Simulation summary

Task: estimate the SG4 result for BaSrAl₄S₈ [C222] (ε_biax = -1% in the (100) plane).
Answer: volume per atom 23.3 A^3/atom

Q: What does OFR2 give for In₃Al₂BP₆ [P3m1] (at a pressure of 1.5 GPa)?
A: The volume per atom is 21.1 A^3/atom.

Task: estimate the PBEsol result for FeCoPd₄Ni₅ [Cm] (ε_biax = +3% in the (001) plane).
Answer: volume per atom 12.5 A^3/atom

Q: What does SevenNet-l3i5 (machine-learned potential) give for MoPd₃Si₂ [P4/mmm]?
A: The volume per atom is 14.5 A^3/atom.

Q: What does BEEF-vdW give for GaAl₃P₂As₂ [Amm2]?
A: The volume per atom is 22.3 A^3/atom.

Task: estimate the HSE06 result for Cd₆S₅Te [R3] (at a pressure of 3 GPa).
Answer: volume per atom 25.7 A^3/atom

Q: What does PBEsol give for Pt₂NiAgCo₈ [P2/m] (-2% axial strain in the [010] direction)?
A: The volume per atom is 11.8 A^3/atom.

Task: estimate the PET-MAD-S 1.6 (machine-learned potential) result for RuNiCu [Imm2] (at 7.5 GPa).
Answer: volume per atom 11.5 A^3/atom

Task: estimate the MACE-MPA-0 (machine-learned potential) result for Y₆AsP₄Bi [C2/m] (+0.8% axial strain in the [001] direction).
Answer: volume per atom 24.6 A^3/atom

Task: estimate the PBEsol result for W4NiGaS8 [F-43m].
Answer: volume per atom 16.9 A^3/atom

Experimentally, unstrained SO3 (P21/c) has a volume of 13.78 Å³/atom (diffraction).
Task: estimate the PET-OMat-S+D3(BJ) (machine-learned potential) result for sulfur trioxide [P2₁/c] (ε_biax = +1% in the (001) plane).
Answer: volume per atom 13.8 A^3/atom

Task: estimate the r2SCAN result for Rh₂PbAs [Pmc2₁].
Answer: volume per atom 18.2 A^3/atom